Calculated properties

DFT-r2SCAN run on Zn2SiO4 (I-42m), at 3 GPa finished: cell parameter a = 4.698 Å, c-axis lattice parameter = 7.628 Å, ρ_calc = 4.396 g/cm^3, mean nearest-neighbor separation = 1.722 Å, minimum first-shell distance around Si = 1.628 Å, maximum distance from Si to its first-shell neighbors = 1.628 Å; vs observed: Zn2SiO4 (willemite, R-3) at ambient pressure: density = 3.9 g/cm³
DFT-r2SCAN run on inverse perovskite InTi3N finished: cell parameter a = 4.188 Å, ρ_calc = 6.158 g/cm^3, mean nearest-neighbor separation = 2.268 Å, average bond length from Ti to its 2 closest atoms = 2.094 Å; vs observed: a = 4.19 Å (powder), density = 6.15 g/cm³ (cubic, X-ray density)
DFT-r2SCAN run on cubic perovskite NbBaO3 (Pm-3m, #221) finished: cell parameter a = 4.099 Å, ρ_calc = 6.708 g/cm^3, mean nearest-neighbor separation = 2.219 Å, average bond length from Nb to its 6 closest atoms = 2.049 Å; vs observed: a = 4.039 Å (diffraction)
DFT-r2SCAN run on Li3Cl2At (Imm2) finished: cell parameter a = 4.224 Å, lattice parameter b = 12.65 Å, c-axis lattice parameter = 5.598 Å, ρ_calc = 3.348 g/cm^3, mean nearest-neighbor separation = 2.453 Å, minimum first-shell distance around Li = 2.369 Å
DFT-r2SCAN run on Ir3RuSr8 (Pm-3m, #221), +2% uniaxial strain along [111] finished: cell parameter a = 7.231 Å, ρ_calc = 6.059 g/cm^3, mean nearest-neighbor separation = 3.112 Å, minimum first-shell distance around Ru = 3.118 Å, maximum distance from Ru to its first-shell neighbors = 3.203 Å, average transverse strain = -0.810 %
DFT-PBEsol run on Cr2MnS4 (P-1, #2) finished: cell parameter a = 3.349 Å, lattice parameter b = 5.871 Å, c-axis lattice parameter = 6.456 Å, ρ_calc = 4.345 g/cm^3, mean nearest-neighbor separation = 2.350 Å
DFT-r2SCAN run on Cu2GeS3 (Imm2), -1.5% uniaxial strain along [010] finished: cell parameter a = 3.750 Å, lattice parameter b = 10.94 Å, c-axis lattice parameter = 5.321 Å, ρ_calc = 4.503 g/cm^3, mean nearest-neighbor separation = 2.242 Å, minimum first-shell distance around Cu = 2.269 Å; vs observed: unstrained Cu2GeS3 (β, cubic, F-43m): density = 4.36 g/cm³ (calculated from X-ray cell)
DFT-r2SCAN run on SrMg2AuAg (Fmm2) finished: cell parameter a = 6.237 Å, lattice parameter b = 6.246 Å, c-axis lattice parameter = 12.45 Å, ρ_calc = 6.040 g/cm^3, mean nearest-neighbor separation = 2.897 Å, average bond length from Sr to its 16 closest atoms = 3.618 Å
r2SCAN+D3(BJ) run on orthorhombic CuGeO3, -1% uniaxial strain along [010] (remark: not the ground state) finished: cell parameter a = 8.281 Å, lattice parameter b = 2.908 Å, c-axis lattice parameter = 4.859 Å, ρ_calc = 5.228 g/cm^3, mean nearest-neighbor separation = 1.785 Å, minimum first-shell distance around O = 1.743 Å; vs observed: CuGeO3 (Pmma): a = 8.47 Å (295 K, b of the source's Pbmm setting, on the paper's own axes); unstrained CuGeO3 (Pmma): density = 5.11 g/cm³
DFT-r2SCAN run on WMo2Ta3B6 (C2, #5) finished: cell parameter a = 7.022 Å, lattice parameter b = 8.552 Å, c-axis lattice parameter = 4.486 Å, ρ_calc = 12.65 g/cm^3, mean nearest-neighbor separation = 2.111 Å, β (conventional cell) = 106.7 deg
DFT-PBEsol run on SiO2 (Cc) finished: cell parameter a = 5.085 Å, lattice parameter b = 8.733 Å, c-axis lattice parameter = 8.384 Å, ρ_calc = 2.145 g/cm^3, mean nearest-neighbor separation = 1.616 Å, β (conventional cell) = 91.53 deg; vs observed: a = 18.54, b = 4.99, c = 23.83 Å (X-ray diffraction, on the paper's own axes), density = 2.26 g/cm³ (low tridymite (monoclinic))
DFT-r2SCAN run on NbCoSi (F-43m), +1.5% uniaxial strain along [111] finished: cell parameter a = 5.609 Å, ρ_calc = 6.774 g/cm^3, mean nearest-neighbor separation = 2.420 Å, minimum first-shell distance around Si = 2.419 Å, maximum distance from Si to its first-shell neighbors = 2.459 Å, average transverse strain = -0.387 %
r2SCAN+D3(BJ) run on ZnN6 (P21/c, #14), +1.5% uniaxial strain along [010] finished: cell parameter a = 3.435 Å, lattice parameter b = 16.34 Å, c-axis lattice parameter = 7.257 Å, ρ_calc = 2.618 g/cm^3, mean nearest-neighbor separation = 1.278 Å, minimum first-shell distance around Zn = 1.974 Å; vs observed: ZnN6 (P21/c): a = 3.459, b = 16.261 Å (experimental cell quoted from ICSD 430428, on the paper's own axes)
DFT-r2SCAN run on GaInMo2O8 (Imm2, #44) finished: cell parameter a = 6.560 Å, lattice parameter b = 6.622 Å, c-axis lattice parameter = 6.240 Å, ρ_calc = 6.180 g/cm^3, mean nearest-neighbor separation = 1.958 Å
DFT-r2SCAN run on half-Heusler SnPtTi finished: cell parameter a = 6.193 Å, ρ_calc = 10.12 g/cm^3, mean nearest-neighbor separation = 2.681 Å, average bond length from Sn to its 4 closest atoms = 2.681 Å; vs observed: a = 6.16 Å (diffraction)
DFT-r2SCAN run on Ga7N2P2As3 (R3m, #160) finished: cell parameter a = 3.751 Å, c-axis lattice parameter = 64.35 Å, ρ_calc = 5.101 g/cm^3, mean nearest-neighbor separation = 2.213 Å, minimum first-shell distance around Ga = 1.943 Å, maximum distance from Ga to its first-shell neighbors = 2.438 Å
DFT-PBEsol run on SnCu4Ag (F-43m, #216) finished: cell parameter a = 6.939 Å, ρ_calc = 9.559 g/cm^3, mean nearest-neighbor separation = 2.590 Å
DFT-r2SCAN run on InAl4Sb5 (Imm2), +1.5% biaxial strain in the (001) plane finished: cell parameter a = 4.486 Å, lattice parameter b = 22.43 Å, c-axis lattice parameter = 6.154 Å, ρ_calc = 4.460 g/cm^3, mean nearest-neighbor separation = 2.699 Å, minimum first-shell distance around In = 2.812 Å
DFT-r2SCAN run on phi-AgIn2 (I4/mcm) finished: cell parameter a = 6.856 Å, c-axis lattice parameter = 5.729 Å, ρ_calc = 8.323 g/cm^3, mean nearest-neighbor separation = 2.929 Å, minimum first-shell distance around Ag = 2.865 Å, maximum distance from Ag to its first-shell neighbors = 2.962 Å; vs observed: a = 6.883, c = 5.615 Å (CuAl2 type)
DFT-r2SCAN run on PbMg2SiPAs3 (P1, #1) finished: cell parameter a = 5.950 Å, lattice parameter b = 5.988 Å, c-axis lattice parameter = 7.088 Å, ρ_calc = 4.391 g/cm^3, mean nearest-neighbor separation = 2.416 Å, average bond length from Mg to its 4 closest atoms = 2.605 Å
DFT-r2SCAN run on Pb2CuAs3 (Cc, #9), +1.5% biaxial strain in the (010) plane finished: cell parameter a = 7.527 Å, lattice parameter b = 12.65 Å, c-axis lattice parameter = 7.500 Å, ρ_calc = 6.957 g/cm^3, mean nearest-neighbor separation = 2.508 Å, minimum first-shell distance around As = 2.374 Å
DFT-HSE06 run on Sr5Te3SSe (Cm, #8) finished: cell parameter a = 15.26 Å, lattice parameter b = 4.561 Å, c-axis lattice parameter = 11.24 Å, ρ_calc = 4.546 g/cm^3, mean nearest-neighbor separation = 3.174 Å, β (conventional cell) = 119.5 deg
DFT-PBEsol run on Al2Os2LuB (P4/mmm, #123) finished: cell parameter a = 4.167 Å
DFT-r2SCAN run on In6P2As3Sb (Pmm2, #25) finished: cell parameter a = 4.319 Å, lattice parameter b = 13.01 Å, c-axis lattice parameter = 6.105 Å, ρ_calc = 5.312 g/cm^3, mean nearest-neighbor separation = 2.613 Å